Simulation summary

When NaNbO₂ [P6₃/mmc] is calculated with GGA-PBEsol, the crystal density is 5.576 g cm⁻³, the mean NN distance is 2.195 Å, the cell parameter a is 2.930 Å, the c-axis length is 11.85 Å and the mean bond length between the O site and its 6 nearest neighbours is 2.252 Å. As measured, it has a = 2.955, c = 11.647 Å (diffraction).
When Cd₄SnS₅ [I4/mmm] is calculated with r2SCAN meta-GGA, the crystal density is 5.748 g cm⁻³, the mean NN distance is 2.710 Å, the cell parameter a is 3.909 Å, the c-axis length is 27.56 Å and the mean bond length between the Cd site and its 6 nearest neighbours is 2.755 Å.
We ran r2SCAN meta-GGA on ZrTa5Pt2 [P-4m2] and found that its crystal density is 16.34 g cm⁻³, its mean NN distance is 2.670 Å, its cell parameter a is 5.209 Å, its c-axis length is 5.192 Å and its mean bond length between the Zr site and its 14 nearest neighbours is 3.029 Å.
We ran r2SCAN meta-GGA on Ir₂Au₅ [C2/m] and found that its crystal density is 19.56 g cm⁻³, its mean NN distance is 2.735 Å, its cell parameter a is 9.216 Å, its unit-cell parameter b is 3.936 Å, its c-axis length is 6.455 Å and its interaxial angle β in the conventional cell is 96.77 deg.
When Ru3RhSn8 [P422] is calculated with r2SCAN meta-GGA, the crystal density is 9.568 g cm⁻³, the mean NN distance is 2.785 Å, the cell parameter a is 6.398 Å, the c-axis length is 5.748 Å, the average bond length from Ru to its 10 closest atoms is 2.806 Å and the average bond length from Rh to its 10 closest atoms is 2.819 Å.
We ran r2SCAN+rVV10 on silver metaborate [C2/c] and found that its crystal density is 5.220 g cm⁻³, its mean NN distance is 1.649 Å, its cell parameter a is 6.251 Å, its unit-cell parameter b is 8.130 Å, its c-axis length is 4.037 Å and its interaxial angle β in the conventional cell is 110.8 deg.
We ran r2SCAN meta-GGA on InGa₃P₂Sb₂ [R3m] and found that its crystal density is 5.057 g cm⁻³, its mean NN distance is 2.490 Å, its cell parameter a is 4.164 Å, its c-axis length is 41.30 Å and its mean bond length between the P site and its 4 nearest neighbours is 2.463 Å.
We ran r2SCAN meta-GGA on SrSiP₂ [I-42d] and found that its crystal density is 3.206 g cm⁻³, its mean NN distance is 2.453 Å, its cell parameter a is 6.849 Å, its c-axis length is 7.846 Å and its average bond length from P to its 2 closest atoms is 2.249 Å.
When Hg₃ZnSe₂STe [Cm] is calculated with r2SCAN meta-GGA, the crystal density is 7.249 g cm⁻³, the mean NN distance is 2.516 Å, the cell parameter a is 8.633 Å, the unit-cell parameter b is 8.567 Å, the c-axis length is 6.101 Å and the interaxial angle β in the conventional cell is 90.83 deg.
When ZnSbS [Pmn21] is calculated with r2SCAN meta-GGA, the crystal density is 4.931 g cm⁻³, the mean NN distance is 2.386 Å, the cell parameter a is 3.441 Å, the c-axis length is 5.744 Å and the mean bond length between the Zn site and its 6 nearest neighbours is 2.759 Å.
We ran r2SCAN meta-GGA on MgCuPdZn [F-43m] and found that its crystal density is 7.578 g cm⁻³, its mean NN distance is 2.644 Å, its cell parameter a is 6.106 Å and its mean bond length between the Cu site and its 8 nearest neighbours is 2.644 Å.
When MgSn [Pm-3m] is calculated with r2SCAN meta-GGA, the crystal density is 4.986 g cm⁻³, the mean NN distance is 3.139 Å, the cell parameter a is 3.625 Å and the mean bond length between the Mg site and its 8 nearest neighbours is 3.139 Å.
We ran r2SCAN meta-GGA on LuCo₃B₂ [P6/mmm] and found that its crystal density is 9.948 g cm⁻³, its mean NN distance is 2.185 Å, its cell parameter a is 4.933 Å, its c-axis length is 2.957 Å and its mean bond length between the Lu site and its 20 nearest neighbours is 2.876 Å. As measured, it has a = 4.959, c = 3.035 Å (diffraction).
When Mn₂Hg₂STe₃ [R3m] is calculated with GGA-PBEsol, the crystal density is 6.430 g cm⁻³, the mean NN distance is 2.593 Å, the cell parameter a is 4.415 Å, the c-axis length is 42.49 Å and the mean bond length between the Mn site and its 4 nearest neighbours is 2.643 Å.
When HfZrRh2As2 [P-4m2] is calculated with HSE06 hybrid DFT, the crystal density is 9.435 g cm⁻³, the mean NN distance is 2.614 Å, the cell parameter a is 4.270 Å, the c-axis length is 6.038 Å and the mean bond length between the Rh site and its 8 nearest neighbours is 2.615 Å.
When Cd₆SeS₅ [P-62m] is calculated with HSE06 hybrid DFT, the crystal density is 6.010 g cm⁻³, the mean NN distance is 2.717 Å, the cell parameter a is 6.707 Å, the c-axis length is 6.481 Å and the mean bond length between the Cd site and its 6 nearest neighbours is 2.761 Å.
We ran r2SCAN meta-GGA on Ta₂Ti₃Mn [R-3m] and found that its crystal density is 9.711 g cm⁻³, its mean NN distance is 2.572 Å, its cell parameter a is 5.385 Å, its c-axis length is 11.45 Å and its mean bond length between the Ti site and its 6 nearest neighbours is 2.615 Å.
When InGa₄Sb₅ [Imm2] is calculated with r2SCAN meta-GGA, the crystal density is 5.543 g cm⁻³, the mean NN distance is 2.671 Å, the cell parameter a is 4.396 Å, the unit-cell parameter b is 21.99 Å, the c-axis length is 6.214 Å and the mean bond length between the Ga site and its 4 nearest neighbours is 2.665 Å.
When Sn₃TaSe₆Te₂ [P2/m] is calculated with r2SCAN+rVV10, the crystal density is 6.414 g cm⁻³, the mean NN distance is 2.692 Å, the cell parameter a is 6.814 Å, the unit-cell parameter b is 3.784 Å, the c-axis length is 12.71 Å and the interaxial angle β in the conventional cell is 90.21 deg.
When LaYH₄ [P4/mmm] (1 + 1 superlattice) is calculated with r2SCAN meta-GGA, the crystal density is 4.798 g cm⁻³, the mean NN distance is 2.304 Å, the cell parameter a is 3.817 Å, the c-axis length is 5.509 Å, the average bond length from La to its 8 closest atoms is 2.433 Å and the average bond length from Y to its 8 closest atoms is 2.278 Å.
We ran r2SCAN meta-GGA on NbZr₂CN₂ [I4mm] and found that its crystal density is 7.327 g cm⁻³, its mean NN distance is 2.243 Å, its cell parameter a is 3.228 Å, its c-axis length is 13.72 Å and its mean bond length between the Nb site and its 6 nearest neighbours is 2.275 Å.
When Y₂O₂ClI [P4mm] is calculated with r2SCAN meta-GGA, the crystal density is 4.812 g cm⁻³, the mean NN distance is 2.560 Å, the cell parameter a is 3.871 Å, the c-axis length is 8.572 Å and the mean bond length between the Y site and its 4 nearest neighbours is 2.233 Å.
We ran r2SCAN meta-GGA on CdSb2 [Pna21] and found that its crystal density is 5.472 g cm⁻³, its mean NN distance is 2.809 Å, its cell parameter a is 11.20 Å, its unit-cell parameter b is 6.227 Å, its c-axis length is 6.193 Å and its mean bond length between the Sb site and its 2 nearest neighbours is 2.814 Å.
We ran r2SCAN meta-GGA on Sc₂Cu₂GeSn [P3m1] and found that its crystal density is 6.385 g cm⁻³, its mean NN distance is 2.611 Å, its cell parameter a is 4.259 Å, its c-axis length is 6.761 Å and its mean bond length between the Sc site and its 14 nearest neighbours is 3.056 Å.
When CoFeO3 [R3c] is calculated with GGA-PBEsol, the crystal density is 6.107 g cm⁻³, the mean NN distance is 1.889 Å, the cell parameter a is 4.828 Å, the c-axis length is 13.15 Å and the mean bond length between the Co site and its 6 nearest neighbours is 1.914 Å.
When NiSbSe [Pmn2₁] is calculated with r2SCAN meta-GGA, the crystal density is 7.344 g cm⁻³, the mean NN distance is 2.473 Å, the cell parameter a is 3.799 Å, the unit-cell parameter b is 5.075 Å, the c-axis length is 6.085 Å and the mean bond length between the Ni site and its 6 nearest neighbours is 2.511 Å.
When Sc2Ta3TiFe6 [I4mm] is calculated with r2SCAN meta-GGA, the crystal density is 9.872 g cm⁻³, the mean NN distance is 2.599 Å, the cell parameter a is 4.298 Å, the c-axis length is 18.50 Å, the average bond length from Ti to its 8 closest atoms is 2.595 Å and the average bond length from Ta to its 8 closest atoms is 2.599 Å.
We ran r2SCAN meta-GGA on Mg₂MnHf₃Ir₆ [Immm] and found that its crystal density is 15.56 g cm⁻³, its mean NN distance is 2.741 Å, its cell parameter a is 4.484 Å, its unit-cell parameter b is 6.338 Å, its c-axis length is 13.46 Å and its mean bond length between the Mn site and its 14 nearest neighbours is 2.924 Å.
When MgCdGe₂P₃As [P1] is calculated with HSE06 hybrid DFT, the crystal density is 4.079 g cm⁻³, the mean NN distance is 2.400 Å, the cell parameter a is 5.789 Å, the unit-cell parameter b is 5.834 Å, the c-axis length is 6.780 Å and the average bond length from Cd to its 4 closest atoms is 2.593 Å.
We ran r2SCAN meta-GGA on MoW₂Rh₅ [Amm2] and found that its crystal density is 14.20 g cm⁻³, its mean NN distance is 2.695 Å, its cell parameter a is 4.380 Å, its unit-cell parameter b is 5.462 Å, its c-axis length is 9.566 Å and its average bond length from Mo to its 12 closest atoms is 2.730 Å.
We ran r2SCAN meta-GGA on PdInAgCu [P4mm] and found that its crystal density is 9.983 g cm⁻³, its mean NN distance is 2.684 Å, its cell parameter a is 3.363 Å, its c-axis length is 5.774 Å and its mean bond length between the In site and its 12 nearest neighbours is 2.929 Å.
When Co₁₀SiGe [C2/m] is calculated with r2SCAN meta-GGA, the crystal density is 8.610 g cm⁻³, the mean NN distance is 2.459 Å, the cell parameter a is 7.167 Å, the unit-cell parameter b is 7.189 Å, the c-axis length is 5.469 Å and the interaxial angle β in the conventional cell is 109.2 deg.